Calculated properties

DFT (r2SCAN) gives MnNi in P-6m2 (remark: not the ground state; doubtful) an atomic volume of 10.4 Å^3/atom. In the lab, MnNi (P4/mmm) shows a volume of 11.89 Å³/atom (diffraction).